We ran r2SCAN on Cd2BaPAs [P4mm] and found that its hole eff. mass (directional harmonic avg.) is 0.395 mₑ.
When ordered AlSb0.5As0.5 [P-4m2] is calculated with RPBE, the Debye temperature from elastic constants is 324.3 K.
We ran PBEsol on a two-dimensional crystal of Sn2Pb2I7Br (+1% in-plane biaxial strain) (remark: doubtful) and found that its VBM depth below vacuum is 6.06 eV.
We ran PET-MAD-S 1.6 (machine-learned potential) on CdI2-type RhTe2 (biaxially strained by -1.2% in the (0001) plane) and found that its E_strained − E_unstrained is 2.113 meV per atom and its mean biaxial stress (tension positive) is -1.032 GPa.
We ran r2SCAN on ordered Sn1.5Ge1.5N4 [R-3m] and found that its hole eff. mass (directional harmonic avg.) is 0.697 mₑ.
When hexagonal GaP is calculated with TASK, the hole eff. mass (directional harmonic avg.) is 0.299 mₑ. When GaP (phase not stated) is measured, the hole mass is 0.6 m_e (4 K).
We ran GW (G0W0@PBE) on trigonal YOF (initial space group C2/m) and found that its calculated energy band gap is 7.11 eV. Experiment gives YOF (R-3m) a band gap of 7.2 eV (powder).
When V2ReRu intermetallic [Fm-3m] is calculated with PBEsol, the volume per atom is 13.3 Å³ per atom.